Simulation summary

compound & symmetry & case & functional & remark & result & experiment \\
\hline
ZrTi6PtSi8 & Pm & +2.25% uniaxial strain along [001] & PET-OMat-S (machine-learned potential) & - & average volume per atom 15.5 Å³ per atom & - \\
hexagonal WSSe & P$\bar{6}$m2 & -3% biaxial strain parallel to (0001), zero out-of-plane strain & PBE+D3(BJ) & - & calculated minimum direct energy gap 1.456 eV & WSSe (alloy, P63/mmc): optical gap 1.77 eV (1 layer, micro-photoluminescence peak) \\
orthorhombic LiEuAs & Pnma & - & PBE+U & - & enthalpy of formation -1.04 eV atom⁻¹ & - \\
monoclinic NaBiTi$_{2}$O$_{6}$ (bismuth sodium titanate) & C2/m & - & PBE & - & direction-averaged optical dielectric constant 4.550; direction-averaged n(0) 2.133 & NaBiTi2O6 (alloy, R3c): refractive index 2.321 (film, transmission fringes) \\
orthorhombic In$_{3}$AlP$_{2}$As$_{2}$ & Pmm2 & +3% biaxial strain parallel to (001), zero out-of-plane strain & PBE & - & mean nearest-neighbour distance 2.598 Å; shortest In–neighbor distance in the first coordination shell 2.632 Å; longest In bond length in the first coordination shell 2.700 Å & - \\
rhombohedral SnGe$_{9}$ & R3m & - & PBE & doubtful: it includes the strain energy of another functional's geometry & enthalpy of formation 0.04 eV atom⁻¹ & - \\
orthorhombic TaW$_{2}$O$_{8}$ & Amm2 & under uniaxial strain of +1.6% in the [010] direction & PBEsol & - & lattice constant a 3.803 Å; cell length b 6.652 Å; length of lattice vector c 10.20 Å; crystallographic density D$_{x}$ 8.704 g/cm3; mean nearest-neighbour distance 1.912 Å; longest O bond length in the first coordination shell 2.123 Å & - \\
rhombohedral Pb$_{3}$ZnSe$_{4}$ & R$\bar{3}$m & - & PBE & doubtful: the gap is so narrow that the bands may be inverted & m$_{e}$* 0.20 m0 & - \\
tetragonal Sn$_{2}$Ge$_{5}$Si & I$\bar{4}$2m & biaxial ε$_{∥}$ = -2%, (001) plane & PET-OMAD-S (machine-learned potential) & - & E(ε) − E(0) 5.286 meV per atom; mean biaxial stress (tension positive) -1.756 GPa & - \\
hexagonal tungsten carbide & - & at the lattice parameters of WN & PBEsol & - & electronic density of states near the Fermi level (within about 0.2 eV) 0.131 states/eV per atom; isotropic shear modulus μ (Hill approximation) 317.6 GPa; VRH-averaged elastic modulus E 770.5 GPa; elastic stiffness constant C$_{11}$ 829.6 GPa; elastic stiffness constant C$_{12}$ 285.8 GPa; elastic stiffness constant C$_{13}$ 205.0 GPa & unstrained WC (P-6m2): shear modulus 262 GPa (298 K), C11 720 GPa (single crystal), C12 254 GPa (single crystal), C13 267 GPa (single crystal); unstrained WC (hexagonal, P-6m2): Young's modulus 720 GPa \\
cubic MgAgZn$_{2}$ & Fm$\bar{3}$m & - & PET-OMat-S (machine-learned potential) & - & enthalpy of formation -0.07 eV atom⁻¹ & - \\
hexagonal Li$_{2}$AgNbO$_{4}$ & P$\bar{6}$m2 & - & PBE & - & average volume per atom 13.4 Å³ per atom & - \\
monoclinic CuCoW$_{2}$O$_{8}$ & C2/c & - & PBE+U & - & enthalpy of formation -1.82 eV atom⁻¹ & - \\
trigonal FeCo$_{4}$Ni$_{3}$ & P3m1 & - & PBEsol & - & lattice constant a 2.452 Å; length of lattice vector c 16.05 Å; crystallographic density D$_{x}$ 9.292 g/cm3; mean nearest-neighbour distance 2.435 Å; shortest Ni–neighbor distance in the first coordination shell 2.434 Å; longest Ni bond length in the first coordination shell 2.474 Å & - \\
rhombohedral LaSb$_{2}$FeO$_{6}$ & R3 & - & HSE06 & - & largest local magnetic moment (spin contribution) 4.184 μB & - \\
B2 PtTi & Pm$\bar{3}$m & - & PBEsol & - & mean Fermi speed 3.944 10⁵ m/s & - \\
cubic indium phosphide & F$\bar{4}$3m & under uniaxial strain of +2.4% in the [001] direction & PBE+D3(BJ) & without LO-TO splitting & ω$_{max}$(Γ) 295 cm⁻¹ & unstrained InP (zincblende, F-43m): highest zone-centre phonon 308.2 cm⁻¹ (4.2 K, quoted from earlier work) \\
demicheleite-(Br) (bismuth sulfobromide) & - & under uniaxial strain of -1.2% in the [001] direction & PBE+D3(BJ) & - & average volume per atom 26.6 Å³ per atom & unstrained BiSBr (Pnma): volume 26.00 Å³/atom (diffraction) \\
ε-iron monosilicide & P2$_{1}$3 & biaxial ε$_{∥}$ = -1%, (111) plane & r2SCAN+rVV10 & - & average volume per atom 10.5 Å³ per atom & - \\
monoclinic Cd$_{2}$MnTe$_{3}$ & Cm & uniaxial [010] strain of +3%, laterally clamped & LDA & - & net magnetization 0.00 μB per atom & - \\
monoclinic Ga$_{2}$AlP$_{3}$ & Cc & - & PET-OMat-S+D3(BJ) (machine-learned potential) & - & enthalpy of formation -0.46 eV atom⁻¹ & - \\
tetragonal CrFeNi$_{2}$ & P4mm & - & r2SCAN & doubtful & average volume per atom 10.9 Å³ per atom & - \\
rhombohedral Mn$_{2}$BiBr & R3m & - & PBEsol & - & electronic density of states near the Fermi level (within about 0.2 eV) 0.727 states/eV per atom; mean Fermi speed 2.636 10⁵ m/s; spin polarization near E$_{F}$ -19.15 %; largest local magnetic moment (spin contribution) 2.958 μB & - \\
rhombohedral TiTaC$_{2}$ & R$\bar{3}$m & under uniaxial strain of +1.6% in the [1$\bar{1}$00] direction & SevenNet-0 (machine-learned potential) & - & E(ε) − E(0) 2.553 meV per atom; uniaxial stress (tension positive) 4.724 GPa & - \\